First-principles data

Calculations on AlGa3InSb5 (010) (Cm) (4.4 Å thin film) with HISS+SOC yield an E_vac − E_VBM of 5.47 eV.
With HISS, we obtain for ReTl2Cl6 (111) (Fm-3m) (5.6 Å thin film) (remark: not the ground state) an E_vac − E_VBM of 7.44 eV.
Calculations on Sc2Te3 (0001) (R-3c) (13.2 Å thin film) with HSE06 yield an E_vac − E_VBM of 6.07 eV.
With LDA, we obtain for the (001) surface of CuSbS2 (C2/c) (10.6 Å film) an E_vac − E_VBM of 5.08 eV. In experiments on CuSbS2 (Pnma), the ionisation energy is 4.98 eV (surface cleaned in vacuo, no thermal treatment, Sb- and S-rich surface, XPS).
Calculations on CdBeSe2 (010) (Pmc21) (7.0 Å thin film) with r2SCAN+D3(BJ) yield an E_vac − E_VBM of 5.75 eV.
With r2SCAN+D3(BJ), we obtain for TiZnO3 (110) (P-1) (11.7 Å thin film) an E_vac − E_VBM of 6.33 eV.
With LDA, we obtain for a nanosheet of ZrS2 (R-3m) (2-layer slab) an E_vac − E_VBM of 6.45 eV. Experiment gives ZrS2 (P-3m1) an ionisation energy of 6.9 eV (single crystal, (001) face, photoemission threshold).
Calculations on the (010) surface of LuYO4 (Cm) (7.3 Å film) with r2SCAN+D3(BJ)-ATM yield an E_vac − E_VBM of 4.45 eV.